1. perovskite NaMgF3 (Pnma, no. 62): PBE0 lattice constant a 5.506 Å, lattice constant b 7.675 Å, lattice constant c 5.358 Å; vs expt.: a = 5.49, b = 7.668, c = 5.362 Å (diffraction, on the paper's own axes)
2. YNiAl intermetallic (P-62m, no. 189): LAK lattice constant a 6.991 Å, lattice constant c 3.968 Å; vs expt.: a = 7.039 Å (single crystal, single-crystal X-ray diffraction)
3. CsTa3O6(SeO3)2 (P-3m1): vdW-DF-cx lattice constant a 5.563 Å, lattice constant c 10.502 Å; vs expt.: a = 5.515, c = 10.571 Å (293 K, diffraction)
4. CsTbCdSe3 (cesium terbium cadmium selenide) (Cmcm, no. 63): MS2 lattice constant a 4.260 Å, lattice constant b 16.135 Å, lattice constant c 11.073 Å; vs expt.: a = 4.261, b = 15.832, c = 11.11 Å (153 K, diffraction, on the paper's own axes)
5. rock-salt EuS (Fm-3m): BLYP lattice constant a 5.989 Å; vs expt.: a = 5.95 Å (NaCl type)
6. LiGaSe2 (lithium gallium selenide) (Pna21, no. 33): PBE+D3 lattice constant a 6.843 Å, lattice constant b 8.162 Å, lattice constant c 6.546 Å; vs expt.: a = 6.832, b = 8.237, c = 6.535 Å (diffraction, on the paper's own axes)
7. K2B4O7 (P-1, no. 2): MS2 lattice constant a 6.482 Å, lattice constant b 9.641 Å, lattice constant c 10.399 Å, cell angle α 89.40 degrees, cell angle β 77.32 degrees, cell angle γ 78.76 degrees
8. spinel Fe2GeO4: r2SCAN meta-GGA lattice constant a 8.383 Å; vs expt.: a = 8.411 Å (spinel, normal spinel)